First-principles data

At the PBE level, Fe₂W₄B (#227) shows an atomic volume of 13.4 Å³ per atom.

According to PBEsol, Sr2CaHf3O9 (P4/mmm) has an atomic volume of 13.7 Å³ per atom.

According to PBEsol, Ni8GeSi3 (Imm2) (at 4 GPa) has an atomic volume of 10.6 Å³ per atom.

According to PBEsol, PtHfSi₂ (#31) has an atomic volume of 15.2 Å³ per atom.

According to PBEsol, ordered PbHf₀.₅Ti₀.₅O₃ (#225) (uniaxial [110] strain of +2.4%) has an atomic volume of 13.1 Å³ per atom.

According to r²SCAN+rVV10, 2H-WSe2 (P63/mmc) (+1% biaxial strain in the (0001) plane) has an atomic volume of 21.0 Å³ per atom. Measurements on unstrained WSe2 (P63/mmc) find a volume of 20.15 Å³/atom (diffraction).

At the PBE level, Sb₃NTe₃ (#189) shows an atomic volume of 31.6 Å³ per atom.

According to RPBE, ordered CuGa₀.₅Al₀.₅O₂ (#164) has an atomic volume of 11.3 Å³ per atom.

According to PBE, MoHfSi₂C₄ (#156) (-3% (0001) biaxial strain) has an atomic volume of 12.0 Å³ per atom.

At the PBE level, Ir₂Si (#194) shows an atomic volume of 13.9 Å³ per atom.

At the PET-OMat-S (machine-learned potential) level, thortveitite-type In₂Si₂O₇ shows an atomic volume of 12.4 Å³ per atom. Experimentally, In2Si2O7 (C2/m) has a volume of 11.89 Å³/atom (300 K, diffraction).

According to PBEsol, La2ScBiO6 (Fm-3m) has an atomic volume of 15.1 Å³ per atom.

At the PET-OMat-S (machine-learned potential) level, CuCaP (#194) shows an atomic volume of 18.5 Å³ per atom.

According to LDA, Sn₂Mn₃Re₃ (#6) has an atomic volume of 14.2 Å³ per atom.

According to LDA, ordered Mg₀.₅Zn₀.₅O (#8) has an atomic volume of 11.3 Å³ per atom.

At the LDA level, MgO (#129) shows an atomic volume of 15.1 Å³ per atom. In the lab, MgO (Fm-3m) shows a volume of 9.31 Å³/atom (296 K, diffraction).